First-principles data

We ran PBE on perovskite potassium cobalt trifluoride (Pm-3m) (remark: not the ground state) and found that its volume per atom is 13.8 Å^3/atom. Experimentally, it has a volume of 13.49 Å³/atom (diffraction). We ran PBE on HfTiSiGe (Pmm2) and found that its volume per atom is 17.0 Å^3/atom. We ran CHGNet 0.3.0 (machine-learned potential) on hcp palladium (P6_3/mmc) and found that its volume per atom is 15.4 Å^3/atom. Measurements on Pd (Fm-3m) find a volume of 14.71 Å³/atom (diffraction). We ran PBE on zinc-blende CdS (F-43m) and found that its volume per atom is 26.0 Å^3/atom. Experiment gives it a volume of 24.81 Å³/atom (diffraction).